Simulation summary

Crystal & Space group & Case & Method & Result & expt. \\
\hline
MnP-type IrSi & Pnma & (100) facet, film thickness 5.6 Å & LDA & D(E) averaged from about 0.2 eV below to about 0.2 eV above E$_{F}$ 0.829 states/eV per atom & - \\
CaF2-type CoSi$_{2}$ & - & (111) facet, film thickness 18.4 Å & LDA & work function φ 5.30 eV & CoSi2 (Fm-3m): work function 4.77 eV (photoemission in ultrahigh vacuum) \\